crystal & space group & system & theory & result & lab value \\
\hline
tetragonal In2CdS4 & I-42m & in the CdIn2Se4 lattice & DFT (r2SCAN) & avg. NN distance r_NN 2.532 Å; average of the 3 shortest interatomic distances from the S site 2.545 Å & - \\
orthorhombic MgHN & Ama2 & - & AM05 & average volume per atom 9.6 A^3/atom & MgHN (P6/m): volume 11.87 Å³/atom (300 K, diffraction) \\